- PtPdSb4 (space group P4/mmm): PBEsol volume 23 Å³ per atom
- Ag4NiIn3 (space group P2/m): PBEsol volume 18 Å³ per atom
- Hg2ZnSeTe2 (space group P3m1, #156): PBEsol volume 30 Å³ per atom
- Cu2Ga2SeTe3 (space group Fmm2, #42): PET-MAD-S 1.6 (machine-learned potential) volume 26 Å³ per atom
- ordered Sc0.25Al0.75N (space group P-43m, #215): PET-MAD-S 1.6 (machine-learned potential) volume 11 Å³ per atom
- TiMoTaC3 (space group P3m1, #156), under uniaxial strain of -1% in the [0001] direction: PBEsol volume 10 Å³ per atom
- MgZr3P (space group Pm-3m): MACE-MPA-0 (machine-learned potential) volume 24 Å³ per atom
- bcc Ar (space group Im-3m): HSE06+D3 volume 43 Å³ per atom
- Ru4Cu2NiAl7 (space group C2/m, #12): PET-OMat-S (machine-learned potential) volume 13 Å³ per atom
- BaSrScBiO6 (space group R3, #146): MACE-MPA-0 (machine-learned potential) volume 15 Å³ per atom
- Co2PtNi8 (space group C2/m, #12): PBEsol volume 11 Å³ per atom
- Pb2HgZnSe4 (space group Pm, #6): HSE06 volume 32 Å³ per atom
- Np (space group P4/nmm, #129), +2.4% biaxial strain parallel to (001): PBEsol volume 18 Å³ per atom [measured: unstrained Np (Pnma): volume 19.22 Å³/atom (diffraction)]
- Cu7Sn (space group Fm-3m, #225): SevenNet-0 (machine-learned potential) volume 13 Å³ per atom
- Hf4TiAl3 (space group Fmmm), +3% biaxial strain in the (001) plane: PBEsol volume 19 Å³ per atom
- MgPt2Si2 (space group Cmcm): PBEsol volume 16 Å³ per atom
- La2YO2 (space group I4/mmm): LDA volume 27 Å³ per atom
- ZrSeTe (space group Cm): rev-vdW-DF2 volume 28 Å³ per atom
- Ga2AsBi (space group I-42d, #122), external pressure of 3 GPa: SOGGA11-X (remark: doubtful: the k-mesh, or the interpolation on it, may be too coarse) volume 26 Å³ per atom
- cubic perovskite BaZrO3, -2% biaxial strain parallel to (110): rigid-ion Morse (force field) volume 14 Å³ per atom [measured: unstrained BaZrO3 (Pm-3m): volume 14.73 Å³/atom (diffraction)]
- Zn4BiSe2Cl (space group I4/mmm): PBEsol volume 20 Å³ per atom
- K2LiScBr6 (space group P4/mbm, #127): r2SCAN volume 30 Å³ per atom
- KNaCdSnS4 (space group I-4, #82): r2SCAN volume 27 Å³ per atom
- RhSbS (space group Pmn21, #31), under uniaxial strain of -1.5% in the [100] direction: MACE-MPA-0 (machine-learned potential) volume 19 Å³ per atom
- Hg4Cd2SeTe5 (space group Cm, #8): PET-MAD-S 1.6 (machine-learned potential) volume 34 Å³ per atom
- Hf2TiVO8 (space group Pmm2, #25), under uniaxial strain of -1.6% in the [010] direction: PET-OMat-S (machine-learned potential) volume 13 Å³ per atom
- C5FeO5 (space group C2/c, #15), external pressure of 4 GPa: MACE-MPA-0+D3(BJ) (machine-learned potential) (remark: doubtful: it relaxed to a cell whose proportions differ from the given one's by over 8%) volume 13 Å³ per atom [measured: C5FeO5 (C2/c) at ambient pressure: volume 16.01 Å³/atom (diffraction)]
- ordered PbS0.75Te0.25 (space group C2/m, #12), under uniaxial strain of -0.75% in the [100] direction: PBEsol volume 27 Å³ per atom
- C4OS5 (space group Pc, #7), external pressure of 8 GPa: r2SCAN+D4 volume 14 Å³ per atom [measured: C4OS5 (Pc) at ambient pressure: volume 18.66 Å³/atom (294 K, diffraction)]
- Ni7LiCu4 (space group Pmm2, #25): PBEsol volume 11 Å³ per atom
- PtSnSe3 (space group P1, #1), P1 atomic arrangement: r2SCAN+rVV10 volume 26 Å³ per atom
- Zr6RuSe (space group P-1, #2): PBEsol volume 21 Å³ per atom